First-principles data

- Mn2CoSi3 in P2_12_12_1: r²SCAN density 6.17 g/cm³, energy above competing phases 47 meV/atom, cohesive energy 4.54 eV/atom, states at Fermi level 0.43 per eV per atom
- rutile MnF2 in P4_2/mnm: r2SCAN+U volume 13 Å³/atom [experiment: volume 13.10 Å³/atom (diffraction)]
- MgNi5As4 in P2_1/m: r2SCAN+rVV10 formation energy -0.3 eV/atom
- ordered Hg0.5Cd0.5O in C2/m: r2SCAN+rVV10 bulk modulus 69 GPa
- Ti6VTc3O20 in I41md: r2SCAN+U volume 11 Å³/atom
- LiBr in F-43m: r²SCAN density 2.89 g/cm³, energy above competing phases -919 meV/atom, cohesive energy 3.19 eV/atom [experiment: LiBr (Fm-3m): density 3.464 g/cm³ (298 K, given as specific gravity), cohesive energy 622.48 kJ/mol (298 K)]
- MnHfO3 in P63cm: r2SCAN+U (remark: the magnetic order is undecided) magnetic moment 0.3 μB/atom
- LuSbO4 in C2/m, no spin: r²SCAN volume 12 Å³/atom